Computed values

We ran r²SCANh on CsCl-type ScAg and found that its volume is 20 Å³ per atom. Measurements on it find a volume of 19.86 Å³/atom (diffraction).